DFT results

Within HSE06 hybrid DFT, the ordered In0.2Ga0.6Al0.2Sb (010) surface in Cm, no. 8 (thickness t = 8.8 Å) is found to have an average nearest-neighbor distance of 2.667 Å, an extent of the slab's atomic coordinates along the surface normal of 7.318 Å and a shortest interatomic distance of 2.633 Å. Within DFT (PBEsol), a neutral interstitial boron atom in Ca2PtAl3 in P6_3/mmc, no. 194 (36 atoms/cell) is found to have a near-Fermi-level density of states (DOS, window half-width ≈ 0.4 eV) of 0.359 states/eV per atom. Within DFT (PBEsol), a neutral copper vacancy in YCu3Al2 in P6/mmm, no. 191 (36 atoms per supercell, pure elements as reference) is found to have a formation energy E_f of 1.52 eV. BaSrPbF6 in Imm2, no. 44 was studied in r2SCAN meta-GGA, where its B0 equals 71 GPa. F substituting for N in pyrite-type PdN2 in Pa-3 (1 in 32) was studied in HSE06 hybrid DFT, where its theoretical E_LUMO − E_HOMO equals 0.000 eV, its M_tot per cell equals 2 μ_B and its maximum spin magnetic moment on a single atom equals 0.748 μ_B. Zr2N2O in C2/m, no. 12 was studied in DFT-LDA, where its theoretical bandgap energy equals 1.80 eV. Within r2SCAN meta-GGA, the Mg5Pd4In4 (110) surface in I4/m, no. 87 (thickness t = 8.6 Å) is found to have a surface energy σ of 0.73 J m-2. The (100) surface of CaMgPt2Al in I-4m2 (10.2 Å film) was studied in HSE06 hybrid DFT, where its vacuum work function equals 3.67 eV. LuAlLa6O2 in Pmma, no. 51 was studied in MACE-MPA-0 (machine-learned potential), where its VRH shear modulus G equals 32.68 GPa, its polycrystalline Young's modulus (Hill) equals 82.82 GPa, its frequency of the highest optical mode at Γ in the computed cell equals 301.9 1/cm, its ν (Hill average) equals 0.267, its vL (polycrystal) equals 3.921 km/s and its speed of sound (shear waves, polycrystal) equals 2.210 km/s. the GeSi6C (11-20) surface in R3m, no. 160 (thickness t = 7.4 Å) was studied in PET-OMat-S (machine-learned potential), where its surface energy σ equals 1.21 J m-2. Within HSE06 hybrid DFT, a molybdenum-for-titanium substitution in D022 TiAl3 in I4/mmm, no. 139 (1 of 9 replaced) is found to have a substitutional energy of 0.06 eV. InSb3Se6 in P21/m was studied in DFT (PBEsol), where its frequency of the lowest Γ-point optical mode (negative values denote imaginary frequencies) equals 21.58 1/cm. Pd3AuCu in C2/c, no. 15 was studied in SevenNet-0 (machine-learned potential), where its ΔEf equals -0.08 eV/atom. Within PET-OMat-S (machine-learned potential), ZrNiIr in Imma, no. 74 is found to have a volume per atom of 15.5 Å³ per atom. Within DFT (PBEsol), the CrRh5 (010) surface in Cmmm, no. 65 (thickness t = 22.4 Å) is found to have a surface energy σ of 2.62 J m-2. Within rev-vdW-DF2, an ultrathin sheet of PuOI in P4/nmm, no. 129 (2-layer slab) is found to have an average nearest-neighbor distance of 2.657 Å, a geometric thickness (center to center of the outermost atoms) of 15.18 Å and an average layer spacing d_avg of 9.143 Å. L12 CrPt3 was studied in PBEsol+DMFT, where its largest persistent d-electron local moment in the paramagnet equals 3.358 μ_B and its highest instantaneous on-site magnetic moment of the d electrons equals 3.640 μ_B. NiB in Pnma, no. 62 was studied in DFT (PBEsol), where its volume per atom equals 7.9 Å³ per atom. In experiments on NiB (Cmcm), the volume is 8.02 Å³/atom (diffraction). A neutral thallium-on-potassium antisite defect (site 1 of 2) in K2TlAsCl6 in R3, no. 146 (30 atoms per supercell, pure elements as reference) was studied in HSE06 hybrid DFT (remark: doubtful: it includes the strain energy of another functional's geometry), where its formation energy E_f equals 2.06 eV. Ti3AuH3 in Pm-3n, no. 223 was studied in r²SCAN+D3(BJ)-ATM, where its near-Fermi-level density of states (DOS, window half-width ≈ 0.4 eV) equals 0.458 states/eV per atom. Within HSE06 hybrid DFT, eta-carbide-type Ti4Cu2O is found to have a maximum spin magnetic moment on a single atom of 0.411 μ_B. Within r2SCAN meta-GGA, the (001) surface of Fe8Al2Si in C2/m (5.3 Å film) is found to have a total magnetic moment per atom of 1.82 μ_B/atom. A neutral gallium vacancy (site 1 of 2) in Ga2AlN3 in C222_1, no. 20 (48 atoms/cell) was studied in r2SCAN meta-GGA, where its mean radial displacement of the defect's first coordination shell (positive outward) equals 0.176 Å and its maximum host-atom displacement equals 0.180 Å. Within r²SCAN+SOC, a lead-for-bismuth substitution in Y4GeBiSe2 in P2/m, no. 10 (1 of 4 replaced) is found to have a near-Fermi-level density of states (DOS, window half-width ≈ 0.4 eV) of 0.249 states/eV per atom.